First-principles data

Y6CdTcSi8O28 in P1 by DFT-r2SCAN => cell volume per atom 12.6 Å³ per atom
Sm2(O2)(SeO3)2·2H2O in P2_1/c by r2SCAN+rVV10 => bulk modulus K 35 GPa
ScGa3Al2 in P-4m2 by DFT-r2SCAN => net magnetic moment μ 0.00 μ_B/atom
InMo3Re3Te6Se2 in R3 by r2SCAN+rVV10 => cell volume per atom 24.0 Å³ per atom
nickel(III) oxide in R-3 by r2SCANh => net magnetic moment μ 0.00 μ_B/atom
LaLuTeO6 in P2_12_12_1 by DFT-r2SCAN => D_calc 7.08 g/cc, E_compound − E_competing phases 8 meV atom⁻¹, energy of cohesion 5.81 eV atom⁻¹
Al4Ge9SiO26 in P1, H_i by the study of a defect in DD-RSH-CAM (with r2SCAN+rVV10's lattice and size correction) => H⁺ interstitial formation energy for E_F at the top of the valence band (DD-RSH-CAM, chemical potential set by H2 gas) -3.50 eV
GaHfOSe2 in R3m by DFT-r2SCAN => net magnetic moment μ 0.00 μ_B/atom
ordered Ba0.75Sr0.25O2 in C2/m by r2SCAN+rVV10 => bulk modulus K 83 GPa
Sc3V7C8 in R-3m, (0001) slab by DFT-r2SCAN => E_surf 2.15 J m⁻²
ZnGa2GeN4 in P-42m by DFT-HSE06 => calculated minimum direct band gap 2.68 eV [observed: ZnGa2GeN4 (alloy, P63mc): band gap 3.02 eV]
beryllium tungstate in Pm-3n by DFT-r2SCAN => ε_∞ (r2SCAN) 2.10
ScSiTe3 in R-3, H_i by r2SCAN+rVV10, against HSE06's band edges (remark: relaxed again to a volume 8% larger than its try's) => donor level below the CBM 0.61 eV, acceptor level above the VBM 0.71 eV, min(E_T − E_V, E_C − E_T) for the deepest defect level 0.61 eV, E_f(H_i⁺, E_F = E_VBM) 0.97 eV
potassium tin tribromide in Pnma, Vac_K by the study of a defect (r2SCAN, against HSE06's band edges) => ΔE_f of the defect at midgap under optimal growth conditions for its formation -0.43 eV
Ba3TiO5 in P4/ncc, (101) slab by r2SCAN+U => ionization potential (IP) 4.18 eV
RhTi3V4S14 in P3 by DFT-r2SCAN => bulk modulus K 60 GPa
silica in C2/m by DFT-r2SCAN => cell volume per atom 14.5 Å³ per atom [observed: SiO2 (P3121): volume 12.56 Å³/atom (diffraction)]
CdIn2Zr2S8 in Imm2 by DFT-r2SCAN => net magnetic moment μ 0.00 μ_B/atom
BaSr11Fe8O24 in P4mm by r2SCAN+U => bulk modulus K 120 GPa
CaNdIn2As3 in P3m1 by DFT-r2SCAN => formation energy from the elements -1.03 eV atom⁻¹
lead(II) oxide in Cmcm by HSE06+D3 => calculated minimum direct band gap 2.72 eV, bandgap calculated with spin–orbit coupling (SOC) 2.44 eV, D_calc 8.57 g/cc, E_compound − E_competing phases 49 meV atom⁻¹ [observed: PbO (P4/nmm): smallest direct gap 2.84 eV (300 K, optical absorption); PbO (phase not stated): density 9.6 g/cm³; PbO (α-PbO litharge, tetragonal, P4/nmm): band gap 1.92 eV]
Li13Cu4MgAl15Se7S25 in P1 by DFT-r2SCAN => bulk modulus K 53 GPa
Nb2FeAl3 in R-3m by DFT-r2SCAN => net magnetic moment μ 0.43 μ_B/atom
LaY5NiCuGe4 in P2/c by DFT-r2SCAN => D_calc 5.99 g/cc, E_compound − E_competing phases 112 meV atom⁻¹, energy of cohesion 4.79 eV atom⁻¹, N(E_F) 0.68 per eV per atom
FeCoP in Pnma by DFT-r2SCAN => formation energy from the elements -0.43 eV atom⁻¹
Ba2InAs2F in P4_2/mcm by r2SCAN+rVV10 => cell volume per atom 28.7 Å³ per atom
α-SnS in Pnma by DFT-r2SCAN => bulk modulus K 26 GPa [observed: bulk modulus 36.6 GPa (synchrotron powder XRD under pressure)]
CaSn in Cmcm by DFT-r2SCAN => formation energy from the elements -0.75 eV atom⁻¹ [observed: formation enthalpy -38 kcal/mol, or -0.824 eV/atom (298 K)]
SbO2(OH)·H2O in P2_1 by r2SCAN+rVV10 => E_compound − E_competing phases -4 meV atom⁻¹
Be2PN3 in Cc, (010) slab by DFT-r2SCAN => E_surf 2.39 J m⁻²
Li2Sn2TeSe2 in R-3m by r2SCAN+rVV10 => formation energy from the elements -0.77 eV atom⁻¹
Ti7Sn3O20 in Cmmm by DFT-r2SCAN => D_calc 5.13 g/cc, E_compound − E_competing phases 37 meV atom⁻¹, energy of cohesion 6.16 eV atom⁻¹